Simulation summary

Task: estimate the rigid-ion Morse (force field) result for t-ZrO2 (+0.5% [001] uniaxial strain) (remark: doubtful).
Answer: V/N 11.0 Å³/atom
Experimentally, unstrained ZrO2 (P42/nmc) has a volume of 11.16 Å³/atom (diffraction).

Task: estimate the PBE result for tetragonal Sr2PH (P4/mmm, tetragonal).
Answer: min. optical phonon freq. at Γ (imag. as negative) -29.81 cm^-1

Q: What does PBEsol give for monoclinic Ba3HfTi2O9 (Cm, monoclinic) (remark: doubtful)?
A: The hole conductivity effective mass (directional harmonic mean) is 1.123 m_e.

Q: What does PBE give for tetragonal ordered Hf0.25Zr0.75O2 (P-42m, tetragonal) (remark: doubtful: it includes the strain energy of another functional's geometry)?
A: The E_form is -3.41 eV atom⁻¹.

Q: What does PBE give for orthorhombic TiNbRu4IrAl3 (Amm2, orthorhombic)?
A: The V/N is 14.5 Å³/atom.

Q: What does PBE give for trigonal LaZrTaO6 (P312, trigonal) (using the LaTiTaO6 cell parameters)?
A: The calculated electronic band gap is 4.09 eV.

Q: What does PBEsol give for tetragonal Sr3Ru2O7 (I4/mmm, tetragonal) (-3% [110] uniaxial strain) (remark: doubtful)?
A: The magnetization M is 0.14 μB/atom.

Q: What does PW91 give for tetragonal Cs2AgInI6 (P4/mmm, tetragonal)?
A: The calculated electronic band gap is 0.00 eV.

Task: estimate the PET-OMat-S (machine-learned potential) result for trigonal ordered In0.5Al0.5Sb (P3m1, trigonal) (using the InGaSb2 cell parameters).
Answer: min. optical phonon freq. at Γ (imag. as negative) 37.03 cm^-1

Q: What does r²SCAN+rVV10 give for monoclinic TaW2CuAl7 (Cm, monoclinic)?
A: The calculated electronic band gap is 0.00 eV.

Task: estimate the r²SCAN+D3(BJ) result for orthorhombic AgNO2 (Imm2, orthorhombic).
Answer: electron effective mass 1.64 m_e

Task: estimate the GFN1-xTB (tight binding) result for cubic Sn (Ia-3, cubic) (uniaxially strained by +2% along [001], zero transverse strain).
Answer: ΔE vs. the undeformed cell 2.705 meV atom⁻¹ and uniaxial stress σ (positive in tension) 1.431 GPa

Q: What does PBEsol give for Ag2In (P63/mmc)?
A: The density of states N(E) averaged over approximately EF ± 0.2 eV is 0.258 states/eV per atom.

Q: What does r²SCAN+rVV10 give for trigonal ordered In0.5Ga0.5P (P3m1, trigonal)?
A: The V/N is 22.7 Å³/atom.

Task: estimate the LDA result for orthorhombic ordered YSc0.5Al0.5N2 (Pmm2, orthorhombic).
Answer: electron effective mass 0.40 m_e

Q: What does PBEsol give for Zr4Ni3P8 (P-4m2) (remark: doubtful: it includes the strain energy of another functional's geometry)?
A: The E_form is -1.08 eV atom⁻¹.

Task: estimate the PBE+D3 result for InAlAsN (Pmm2).
Answer: density of states N(E) averaged over approximately EF ± 0.2 eV 0.271 states/eV per atom and mean Fermi velocity ⟨vF⟩ 7.246 10⁵ m/s

Task: estimate the r²SCAN+rVV10 result for Sn3GeSe4 (Pm) (+1% biaxial strain in the (001) plane, other dimensions held).
Answer: hole conductivity effective mass (directional harmonic mean) 0.330 m_e, ΔE vs. the undeformed cell 1.241 meV atom⁻¹ and mean in-plane stress (negative in compression) 0.833 GPa

Q: What does r2SCAN give for monoclinic AsB3O6 (C2, monoclinic) (uniaxially strained by +3% along [001], zero transverse strain)?
A: The mean nearest-neighbour (NN) spacing is 1.411 Å, the min. As–1NN distance is 1.762 Å and the longest As bond length in the first coordination shell is 1.762 Å.

Task: estimate the r2SCAN result for a two-dimensional structure of ZrPbPBr (remark: doubtful: it includes the strain energy of another functional's geometry).
Answer: E_form -0.84 eV atom⁻¹

Q: What does LDA give for tetragonal TiNbO4 (I41/a, tetragonal)?
A: The density of states N(E) averaged over approximately EF ± 0.4 eV is 0.655 states/eV per atom.

Q: What does r²SCAN+D3(BJ)-ATM give for hexagonal CO2 (P6222, hexagonal) (9 GPa)?
A: The calculated electronic band gap is 7.41 eV.

Task: estimate the PBEsol result for hexagonal Zr4Al3 (P6/mmm, hexagonal).
Answer: density of states N(E) averaged over approximately EF ± 0.2 eV 0.526 states/eV per atom

Q: What does PET-OMAD-S (machine-learned potential) give for rhombohedral Li2NbBiO6 (R3, rhombohedral) (R3 chemical order, 40% hetero-pairs)?
A: The V/N is 11.9 Å³/atom.

Task: estimate the PBEsol result for orthorhombic ordered PtGe0.5Si0.5 (Pmc21, orthorhombic) (+2% (001) biaxial strain).
Answer: longest Si bond length in the first coordination shell 2.974 Å and strain component in the direction normal to (001) -1.894 %

Q: What does r2SCAN give for ferrite (Fe)?
A: The density of states N(E) averaged over approximately EF ± 0.2 eV is 0.752 states/eV per atom, the mean Fermi velocity ⟨vF⟩ is 4.377 10⁵ m/s, the spin polarisation of the electronic states near the Fermi level is -67.58 %, the arithmetic mean of the Voigt and Reuss shear moduli is 63.31 GPa, the Hill-averaged Young's modulus is 169.5 GPa and the C11 is 222.0 GPa.
When it is measured, the shear modulus is 81.6 GPa (293 K, soft), the Young's modulus is 197 GPa (298 K) and the C11 is 234 GPa (single crystal, 300 K).

Q: What does RPBE give for rhombohedral ordered InGa0.5Al0.5S3 (R3, rhombohedral)?
A: The V/N is 21.1 Å³/atom.

Q: What does MACE-MPA-0 (machine-learned potential) give for fcc NiH?
A: The arithmetic mean of the Voigt and Reuss shear moduli is 59.33 GPa, the Hill-averaged Young's modulus is 161.3 GPa, the C11 is 245.7 GPa, the C12 is 163.5 GPa, the C44 is 75.90 GPa and the Voigt-Reuss-Hill Poisson ratio ν_VRH is 0.359.

Q: What does optB88-vdW give for orthorhombic ordered BaFe2S1.5Se1.5 (Amm2, orthorhombic) (remark: doubtful: it includes the strain energy of another functional's geometry)?
A: The E_form is -0.98 eV atom⁻¹.

Q: What does r²SCAN+D3(BJ) give for As2AlB3N6 (P3m1) (at 4 GPa)?
A: The V/N is 10.0 Å³/atom.

Task: estimate the PBEsol result for monoclinic IrCo2PtSi4 (Pm, monoclinic).
Answer: V/N 13.0 Å³/atom

Task: estimate the PBE0 result for hexagonal PBr3 (P63, hexagonal) (+0.5% (0001) biaxial strain).
Answer: calculated direct band gap 4.779 eV